When Mo7Co (space group R-3m) is calculated with r²SCAN (remark: not the ground state), the N(E) within ~0.2 eV of E$_{F}$ is 0.683 states/eV per atom, the spin polarization near the Fermi level is 25.39 %, the G$_{H}$ is 110.1 GPa, the VRH-averaged elastic modulus E is 288.7 GPa, the C11 is 402.7 GPa and the C12 is 183.3 GPa.
When tetragonal PtNi$_{3}$ (space group I4/mmm, tetragonal) is calculated with r²SCAN, the cell volume per atom is 11.9 Å^3/atom.
When monoclinic Sc$_{3}$GaSb$_{4}$Se$_{4}$Te$_{8}$ (space group Pm, monoclinic) is calculated with PET-OMAD-S+D3(BJ) (machine-learned potential), the bulk modulus is 47 GPa.
We ran r²SCAN on InBiTa2O8 (space group I-4) and found that its effective mass of electrons is 1.00 mₑ.
When tetragonal ordered Mg$_{0.25}$Cd$_{0.25}$Hg$_{0.5}$Se (space group I$\bar{4}$2m, tetragonal) is calculated with r²SCAN, the directional harmonic mean hole mass ⟨1/m$_{h}$*⟩⁻¹ is 0.188 mₑ.
When tetragonal Zr$_{5}$IrGa$_{2}$ (space group I4/mmm, tetragonal) is calculated with optB88-vdW (remark: doubtful: it includes the strain energy of another functional's geometry), the E$_{form}$ is -0.46 eV atom⁻¹.
We ran GGA-PBEsol on ZrMoVN3 (space group Imm2) and found that its cell volume per atom is 10.3 Å^3/atom.
We ran HSE06+D3 on triclinic C$_{10}$H$_{10}$Au$_{2}$Cl$_{2}$N$_{2}$O$_{2}$ (space group P$\bar{1}$, triclinic) (remark: doubtful) and found that its effective mass of electrons is 3.27 mₑ.
In experiments on unstrained Mn3P (I-4), the volume is 12.13 Å³/atom (diffraction). When tetragonal Mn$_{3}$P (space group I$\bar{4}$, tetragonal) (uniaxially strained by +1.6% along [001]) is calculated with SevenNet-l3i5 (machine-learned potential), the cell volume per atom is 11.0 Å^3/atom.
We ran r²SCAN on tetragonal SrLaVO$_{4}$ (space group I4mm, tetragonal) and found that its net magnetization is 0.29 μ_B/atom.
When orthorhombic Ti$_{2}$NbVSi$_{4}$ (space group Pmmm, orthorhombic) is calculated with OFR2, the cell volume per atom is 14.2 Å^3/atom.
When LiAgC2 (space group P-6m2) is calculated with GGA-PBEsol, the cell volume per atom is 16.1 Å^3/atom.
When SmMnGe (space group P4/nmm) is calculated with r²SCAN (remark: doubtful: it includes the strain energy of another functional's geometry), the E$_{form}$ is -0.46 eV atom⁻¹.
When orthorhombic HgSnBi$_{2}$ (space group Pmmn, orthorhombic) is calculated with GGA-PBEsol, the cell volume per atom is 28.6 Å^3/atom.
We ran PET-MAD-S 1.6 (machine-learned potential) on tetragonal YIn$_{2}$AlN$_{4}$ (space group I4/mmm, tetragonal) and found that its E$_{form}$ is -0.69 eV atom⁻¹.
We ran GGA-PBEsol on tetragonal CaAg$_{6}$Ge$_{2}$ (space group P4/mmm, tetragonal) and found that its cell volume per atom is 18.5 Å^3/atom.
When trigonal GeSi$_{10}$C$_{5}$ (space group P3m1, trigonal) (external pressure of 8 GPa) is calculated with HSE06, the theoretical band-gap energy is 0.00 eV.
We ran GGA-PBEsol on orthorhombic ordered Ta$_{0.75}$Nb$_{0.25}$N (space group Imm2, orthorhombic) ((010) plane strained biaxially by -0.5%) and found that its cell volume per atom is 10.6 Å^3/atom.
We ran SevenNet-l3i5 (machine-learned potential) on RuRh2Al3 (space group P-3m1) (remark: without LO-TO splitting) and found that its highest Γ-point phonon frequency is 314 cm^-1.
When triclinic ordered Li$_{2}$Sn$_{0.5}$Si$_{0.5}$S$_{3}$ (space group P1, triclinic) (uniaxially strained by +3% along [100]) is calculated with HSE06, the lowest photon energy hν with α ≥ 10 μm⁻¹ is 3.857 eV, the reflectivity at 589 nm is 13.44 %, the n at 589 nm is 2.158, the extinction coefficient k at 589 nm is 0.000, the n at 193 nm is 2.606 and the extinction coefficient k at 193 nm is 1.056.
We ran GGA-PBEsol on tetragonal RbO$_{4}$Cl (space group P4$_{2}$/nmc, tetragonal) (using the CsO$_{4}$Cl cell parameters) and found that its avg. NN distance r$_{NN}$ is 1.758 Å and its average distance from the Rb site to its 12 nearest neighbors is 3.278 Å.
When tetragonal dinickel phosphide (space group I4/mcm, tetragonal) is calculated with r²SCAN (remark: doubtful), the unit-cell parameter c is 5.448 Å.
When cubic Ca$_{2}$ScBiO$_{6}$ (space group Fm$\bar{3}$m, cubic) is calculated with TPSS, the theoretical band-gap energy is 2.34 eV.
When monoclinic Sc$_{2}$Zr$_{3}$Co$_{2}$ (space group C2/m, monoclinic) (external pressure of 3 GPa) is calculated with GGA-PBEsol, the theoretical band-gap energy is 0.00 eV.
We ran LDA on tetragonal Si$_{5}$C$_{3}$ (space group P$\bar{4}$m2, tetragonal) (external pressure of 1.5 GPa) (remark: doubtful) and found that its N(E) within ~0.2 eV of E$_{F}$ is 0.218 states/eV per atom.
We ran mTASK on MgZnMo2N4 (space group P-3m1) (-1.2% uniaxial strain along [0001]) and found that its theoretical band-gap energy is 1.04 eV.
We ran GGA-PBEsol on hexagonal YZnGa (space group P6$_{3}$/mmc, hexagonal) and found that its cell volume per atom is 19.5 Å^3/atom.
When monoclinic Ti$_{2}$Ag$_{2}$ZnF$_{14}$ (space group C2/m, monoclinic) is calculated with GGA-PBEsol, the cell volume per atom is 13.1 Å^3/atom.
We ran LDA on orthorhombic SrCu$_{2}$O$_{3}$ (space group Cmmm, orthorhombic) (uniaxially strained by +3% along [001]) and found that its N(E) within ~0.2 eV of E$_{F}$ is 0.305 states/eV per atom.
When rhombohedral ordered In$_{0.75}$Ga$_{0.25}$N (space group R$\bar{3}$m, rhombohedral) (external pressure of 7.5 GPa) is calculated with LDA, the theoretical lowest direct bandgap is 0.575 eV.
When tetragonal ordered Cd$_{0.4}$Zn$_{0.6}$Te (space group I$\bar{4}$m2, tetragonal) is calculated with SCAN+rVV10 (remark: doubtful: it includes the strain energy of another functional's geometry), the E$_{form}$ is -0.43 eV atom⁻¹.
We ran GGA-PBEsol on orthorhombic Ba$_{4}$YAsO$_{8}$ (space group Cmmm, orthorhombic) and found that its θ$_{D}$^el is 377.9 K.